First-principles data

When rhombohedral intermetallic La2Ir5Ga2 (10-14) in No. 166 is calculated with r2SCAN, the surface energy σ is 1.71 J m-2.
We ran r2SCAN+U+rVV10 on orthorhombic copper vanadium oxide (CuVO4) in No. 74 and found that its shear modulus is 49 GPa and its Young's modulus of elasticity is 127 GPa.
We ran r2SCAN on monoclinic sodium vanadium sulfide (NaV4S8) in No. 8 (remark: the magnetic order is undecided) and found that its magnetic moment per atom is 0.38 μB/atom.
When hexagonal TaTi2O2N (11-21) in No. 187 is calculated with r2SCAN, the workfunction is 3.69 eV.
We ran r2SCAN+rVV10 on MgGa2GeP4 in I-4 and found that its volume is 21.0 Å3/atom.
When monoclinic WO2 is calculated with r2SCAN+U, the volume is 11.4 Å3/atom. In the lab, it shows a volume of 11.09 Å³/atom (diffraction).
We ran r2SCAN on the (100) face of orthorhombic manganese rhodium gold silicide (Mn5Rh4Au4Si) in No. 65 (slab: large) and found that its Ead of H using r²SCAN is 0.19 eV, its Ead of O using r²SCAN is 2.42 eV and its E_ads(H) − E_ads(O) (r2SCAN) is -2.23 eV.
When monoclinic cesium scandium selenide (CsSc4Se6) in No. 12 is calculated with r2SCAN, the shear modulus is 27 GPa and the Young's modulus of elasticity is 68 GPa.
We ran r2SCAN on CrZr2VN4 in P63/mmc and found that its formation energy is -1.34 eV/atom.
When tetragonal palladium selenide (Pd6Se) in No. 123 is calculated with PBEsol, the magnetic moment per atom is 0.00 μB/atom.
We ran r2SCAN on LaY3N4 in P4/nmm and found that its volume is 15.8 Å3/atom.
We ran r2SCAN+rVV10 on trigonal Ca3Au4B2F32 in No. 143 and found that its formation energy is -2.15 eV/atom.
When tetragonal cobalt silicide (CoSi4) in No. 123 is calculated with r2SCAN, the incompressibility is 153 GPa.
When BaSc4Te6 in P2/m is calculated with r2SCAN, the volume is 32.0 Å3/atom.
When tetragonal KClF in No. 139 is calculated with r2SCAN, the shear modulus is 9 GPa and the Young's modulus of elasticity is 24 GPa.
We ran r2SCAN on rhombohedral intermetallic Y4Co7Ga in No. 166 and found that its formation energy is -0.16 eV/atom.